r2SCAN+U+rVV10 run on Rb2FeBr4 [P-1] finished: m*_DOS (electrons) = 23 m_e, effective density of states in the conduction band at 300 K = 2.7e+21 per cm³, splitting between the lowest CB and the next like-spin CB = 0.00 eV, hole effective mass mh* = 49 m_e, hole density-of-states effective mass = 16 m_e, valence-band effective DOS at 300 K = 1.6e+21 per cm³
r2SCAN+U run on LiRaVF6 [C2] finished: volume = 15 Å³/atom
r2SCAN+U run on SrBiMn2O6 [Cm] finished: Bi NQCC (absolute value) = 228 MHz, highest ν_NQR(Bi) = 37.6 MHz
r2SCAN run on AgSn4(PO4)6 [P-1] finished: effective mass of electrons = 5.50 m_e
r2SCAN run on Zn8Ga2Al [C2/m] finished: real permittivity ε′ at 633 nm = -25, imaginary part of the dielectric constant at a wavelength of 633 nm = 33
r2SCAN run on Mn3NiPt4 [Cmmm] finished: shortest Mn–Pt bond length = 2.66 angstrom, shortest Ni–Pt bond length = 2.70 angstrom
r2SCAN run on Ta4CP2 [P-62m] finished: Ta 5d orbital occupancy per atom = 4.1, centre of gravity of the occupied Ta 5d states with respect to the Fermi energy = -3.66 eV, C 2p orbital occupancy per atom = 3.3, centre of gravity of the occupied C 2p states with respect to the Fermi energy = -5.24 eV, P 3p orbital occupancy per atom = 3.6, centre of gravity of the occupied P 3p states with respect to the Fermi energy = -5.29 eV
r2SCAN run on Y3Sc2Zn3 [Immm] finished: shear modulus μ = 35.2 GPa, elastic modulus = 88.6 GPa, Poisson's ratio (μ) = 0.26, density ρ = 4.94 g/cc, K = 61.5 GPa, A^U = 0.48
r2SCAN run on SrPbTeO6 [P-31c] finished: shortest Te–O bond length = 1.94 angstrom, shortest Pb–O bond length = 2.18 angstrom, shortest Sr–O bond length = 2.55 angstrom
r2SCAN run on Ca3Ni4Ga2 [C2/m] finished: density of states at the Fermi energy = 0.54 per eV per atom
r2SCAN+U shifted to the HSE06 gap run on Cu2NiV3(PO4)6 [P1] finished: refractive index n (λ → ∞) = 1.92, high-frequency relative permittivity = 3.70, index of refraction at 589 nm = 2.04, long-wavelength Δn = 0.159, birefringence Δn at 589 nm = 0.239, photon energy hν at the 1 per micron onset of direct absorption = 2.34 eV
r2SCAN+rVV10 run on KTcCl3 [C2/c] finished: effective mass of electrons = 18.00 m_e
r2SCAN run on Sr2MgPt4Sn3 [P-4m2] finished: unscreened intraband plasma energy = 4.46 eV, lowest bare plasma energy over all polarisations = 3.73 eV, lowest bulk plasmon energy = 11.99 eV, −ε1/ε2 at 633 nm = 0.62, solar absorptance of an opaque sample = 37 %, T_lum (film thickness 10 nm) = 39 %
r2SCAN+rVV10 shifted to the HSE06 gap run on Cs5Nb2S4Cl9 [Immm] finished: a-axis refractive index at 589 nm = 1.98, index of refraction along b at a wavelength of 589 nm = 1.95, nc(589 nm) = 2.11
r2SCAN+U run on NiPO4 (nickel(III) phosphate) [Cmcm] finished: formation energy from the elements = -1.8 eV per atom
r2SCAN run on Y3Pd4Sn4 [Immm] finished: Y 4d orbital occupancy per atom = 2.0, centre of gravity of the occupied Y 4d states with respect to the Fermi energy = -2.40 eV, Pd 4d orbital occupancy per atom = 9.3, centre of gravity of the occupied Pd 4d states with respect to the Fermi energy = -3.20 eV, Sn 5s orbital occupancy per atom = 1.3, centre of gravity of the occupied Sn 5s states with respect to the Fermi energy = -7.96 eV
HSE06 run on NiSeO3 (nickel selenite) [C2/m] finished: magnitude of the largest Ni magnetic moment within atomic spheres = 1.70 μ_B; vs measured: NiSeO3 (Pnma): ordered moment = 2.11 μB (for Ni, 2.3 K, neutron powder diffraction)
r2SCAN run on Na2H2P2O7 [Fddd] finished: average Bader volume of Na = 8.8 Å³, average Bader volume of H = 1.1 Å³, average Bader volume of P = 2.9 Å³, average Bader volume of O = 16.7 Å³
r2SCAN+rVV10 run on Fr2PdCl5 [P4/mmm] finished: volume = 33 Å³/atom
r2SCAN run on U2Co2Sn [P4/mbm] finished: net magnetization = 0.6 μ_B/atom
r2SCAN+rVV10 run on MnAl2Te4 [P-42m] finished: magnitude of ms(Mn) with SOC = 4.35 μ_B
r2SCAN run on Cu7Zn4Al [P-1] (remark: metallic, and in good metals electrons carry most of the heat) finished: Pugh's ratio B/G = 3.21, speed of longitudinal sound waves = 4.87 km/s, transverse sound velocity = 2.29 km/s, vm = 2.57 km/s, Debye temp. = 332 K, κ_min = 0.98 W/(m K)
r2SCAN+rVV10 run on PbRuF7 [P-1] finished: formation energy from the elements = -2.3 eV per atom
r2SCAN run on Mg2Pd5Zn [Pbam] finished: Zn NQCC (absolute value) = 6.24 MHz, highest ν_NQR(Zn) = 1.78 MHz